First-principles data

With r2SCAN+rVV10, we obtain for NaBaSi in Cmcm, #63 an atomic volume of 33.5 Å³/atom. With r2SCAN+rVV10, we obtain for TbSBr in P21/c, #14 an atomic volume of 25.7 Å³/atom. With r²SCAN, we obtain for DyNi4As2 in P42/mnm, #136 an atomic volume of 13.8 Å³/atom. Calculations on cubic Laves phase lanthanum dialuminide in Fd-3m, #227 with r²SCAN yield an atomic volume of 22.4 Å³/atom. With r²SCAN, we obtain for dysprosium tantalate in P-1, #2 an atomic volume of 12.4 Å³/atom. As measured, DyTaO4 (P2/c) has a volume of 12.36 Å³/atom (diffraction). With r²SCAN, we obtain for Th2Tl3 in P4/m an atomic volume of 29.0 Å³/atom. Calculations on iron silicon sulfide in Pnma, #62 with r²SCAN yield an atomic volume of 18.2 Å³/atom. When it is measured, the volume is 18.54 Å³/atom (diffraction). Calculations on NiCu7 in Fm-3m, #225 with r²SCAN yield an atomic volume of 11.3 Å³/atom. With r2SCAN+rVV10, we obtain for Mg3Bi2O in Cmcm, #63 an atomic volume of 21.5 Å³/atom. Calculations on In2Te2S in Imm2, #44 with r²SCAN yield an atomic volume of 34.1 Å³/atom. With r²SCAN, we obtain for CoPt3 in Pm-3m an atomic volume of 14.4 Å³/atom. Experiment gives it a volume of 14.06 Å³/atom (diffraction). With r²SCAN, we obtain for ScVCl6 in P-31c, #163 an atomic volume of 25.9 Å³/atom. Calculations on HgIn4Te3 in C2/m, #12 with r²SCAN yield an atomic volume of 35.8 Å³/atom. Calculations on tin diselenide in Pa-3, #205 with r²SCAN yield an atomic volume of 25.1 Å³/atom. In the lab, SnSe2 (P-3m1) shows a volume of 25.64 Å³/atom (diffraction). Calculations on Ba3GeO4 in Pmn21 with HSE06 yield an atomic volume of 20.5 Å³/atom. Calculations on K6Co2O7 in P21/c with r2SCAN+U yield an atomic volume of 18.1 Å³/atom.